NbMnSi (P-62m): calculated and measured properties

Lattice constant a
- calculated, DFT-PBE: 6.421 Å
- calculated, DFT-PBEsol: 6.366 Å
- experiment: 6.416 Å (Fe2P type, 293 K)

Volume
- calculated, DFT-PBE: 13.8 Å³/atom
- calculated, SCAN: 14.21 Å³/atom
- calculated, r2SCAN+rVV10: 14.27 Å³/atom
- calculated, MACE-MPA-0 (machine-learned potential): 14.09 Å³/atom
- calculated, hybrid DFT (HSE06): 15.02 Å³/atom
- calculated, DFT (r2SCAN): 14.36 Å³/atom
- calculated, revTPSS: 13.68 Å³/atom
- calculated, DFT-PBEsol: 13.39 Å³/atom
- calculated, WC: 13.53 Å³/atom
- calculated, PET-OMat-S (machine-learned potential): 14.03 Å³/atom
- experiment: 14.07 Å³/atom (diffraction)

Lattice constant c
- calculated, DFT-PBEsol: 3.436 Å
- calculated, DFT-PBE: 3.475 Å
- experiment: 3.553 Å (diffraction)